r²SCAN+rVV10 predicts that Rb3Br2Cl [I4/mmm] has a G of 8 GPa and an E of 20 GPa. r²SCAN+rVV10 gives the (11-21) surface of 1T-GeTe2 a specific surface energy of 0.2 J/m². DFT (r2SCAN) predicts that Au3Ba2Zn [No. 25] has a K_0 of 47 GPa. DFT (r2SCAN) predicts that BaPt2Al [Pnma] has a cell volume per atom of 22 Å3/atom. DFT (r2SCAN) gives interstitial Cl in InAlO2 [R-3m] (remark: with one O atom pushed out of its site, may include the filling of a band, with the framework broken) an interstitial chlorine binding energy of -2.90 eV. hybrid DFT (HSE06) predicts that O24Sb15Y [No. 6] has a theoretical band gap of 3.4 eV. DFT (r2SCAN) gives trirutile MgO6Ta2 a mass density of 7.81 g/cm^3, a formation energy ΔE_cp relative to the most competing phases of 6 meV atom⁻¹ and a cohesive energy E_c of 6.99 eV atom⁻¹. DFT (r2SCAN) gives the (102) surface of O8SnTi3 [No. 10] a specific surface energy of 1.0 J/m². DFT (r2SCAN) predicts that Ti4FeNi [F-43m] has a G of 60 GPa and an E of 156 GPa. r²SCAN+rVV10 gives FeCd3Zn4Sn8Sb16 [I-4] a mass density of 5.72 g/cm^3, a formation energy ΔE_cp relative to the most competing phases of 36 meV atom⁻¹ and a cohesive energy E_c of 2.78 eV atom⁻¹. DFT (r2SCAN) predicts that HfNi15Sn4 [No. 123] has a total magnetic moment per atom of 0.0 μ_B/atom. As measured, Ni0.5Mn0.5Al (alloy, Pm-3m) has a saturation moment per atom of 0.385 μB (4 K, vibrating sample magnetometry). DFT (r2SCAN) gives Al2MnNi [No. 139] a largest local moment of 3.03 μB, a volume magnetization μ_0M of 0.00 T, a magnitude of the spin polarization at the Fermi level of 0.00 % and a FM stabilisation energy against the most favourable competing order of -125 meV per magnetic atom. DFT (r2SCAN) predicts that the (103) surface of Al3Fe4Si [No. 123] has a work function of 4.5 eV. DD-RSH-CAM with spin-orbit coupling gives zircon (O4SiZr) a theoretical DD-RSH-CAM minimum direct gap minus fundamental gap of 0.32 eV. DFT (r2SCAN) predicts that RuTa [No. 123] has a ΔH_f of -0.4 eV atom⁻¹. DFT (r2SCAN) predicts that a neutral vacant S site in Cu2S4SiZn [No. 31] (under sulfur-rich conditions) has a ΔE_f of 3.0 eV.